Simulation summary

formula, symmetry, case, method, calculated Eg [eV], measured
ordered CsNaS0.5Te0.5, "P4mm, #99", -, MS2, 2.67, -
LiAlSe2 (lithium aluminum selenide), "R-3m, #166", -, SCAN, 2.01, "LiAlSe2 (Pna21): band gap 3.6 eV (powder, optical band gap)"
Mn2Ge, "P63/mmc, #194", +4.5% shear deformation between [0001] and [11-20], HISS, 0.00, -
HfV2Al2In2, Imm2, -, DFT-PBEsol, 0.00, -
HfZrLi2, P4mm, -, hybrid DFT (HSE06), 0.00, -
Hg2GeTe4, "I-4, #82", +2.25% shear deformation between [001] and [100], hybrid DFT (HSE06), 0.82, "unstrained Hg2GeTe4 (I-4): band gap 0.4 eV (polycrystal, Goldsmid-Sharp estimate from the measured Seebeck maximum)"
hexagonal gallium(II) sulfide, -, -, HSE06+D3, 2.55, band gap 2.5 eV
Ga2InP2As, "I-4m2, #119", (001)-plane biaxial strain: +2.4%, SCAN0, 1.99, -
ordered Sn0.25Si0.75, "Cmcm, #63", (100)-plane biaxial strain: -2.25%, DFT (r2SCAN), 0.00, -
Pb2SrCs2Se4, "C2/m, #12", -, DD-RSH-CAM, 2.13, -
Al4NbZr, "F-43m, #216", (001)-plane biaxial strain: +0.5%, optB86b-vdW, 0.00, -
Y3ZnN, "Pm-3m, #221", at the lattice parameters of MgY3N, HSEsol, 0.00, -